Sn₂CGe (P3m1) by PET-OMat-S (machine-learned potential) => mean atomic volume 22.8 Å³/atom
PbSiO₄ (Cmmm) by SCAN => mean atomic volume 10.7 Å³/atom
GeSi2N4 (P21/m), +1.5% biaxial strain in the (001) plane by GFN1-xTB (tight binding) => mean atomic volume 12.0 Å³/atom
β-Si₃N₄ (P6₃/m), initial space group P63/m by GGA-PBEsol => mean atomic volume 10.6 Å³/atom [experiment: volume 10.40 Å³/atom (295 K, diffraction)]
Ti3CuAl2 (P2/m) by GGA-PBEsol => mean atomic volume 15.1 Å³/atom
L12 TiPt₃, (001) in-plane biaxial strain of -1.2% by MEAM (force field) => mean atomic volume 15.2 Å³/atom [experiment: unstrained TiPt3 (Pm-3m): volume 14.80 Å³/atom (diffraction)]
Cr₆AgGe₄ (R3̄m) by GGA-PBE => mean atomic volume 13.8 Å³/atom
Mg₃Zn₅O₈ (Cm), (100) in-plane biaxial strain of -0.75% by PET-MAD-S 1.6+D3(BJ) (machine-learned potential) => mean atomic volume 11.6 Å³/atom
Rb2KFeF5 (P4/mbm) by PBE+U => mean atomic volume 20.5 Å³/atom
Cs₃RbCl₄ (Cmmm), Cmmm ordering, 33% unlike pairs by PET-OMat-S (machine-learned potential) => mean atomic volume 36.0 Å³/atom
Hf₂Ag (I4/mmm) by r²SCAN => mean atomic volume 20.5 Å³/atom
Ge₃C₅ (Cm), pressurized to 1.5 GPa by optB88-vdW => mean atomic volume 12.8 Å³/atom
In₃PAs₂ (P3m1) by r²SCAN+rVV10 => mean atomic volume 27.2 Å³/atom
Ta₃Ti (Cmmm) by GGA-PBE => mean atomic volume 18.0 Å³/atom
YPb₂NbO₆ (Amm2) by GGA-PBEsol => mean atomic volume 15.4 Å³/atom
InGaCuO₄ (R3m), ε_[0001] = +2%, uniaxial by SevenNet-l3i5 (machine-learned potential) => mean atomic volume 12.0 Å³/atom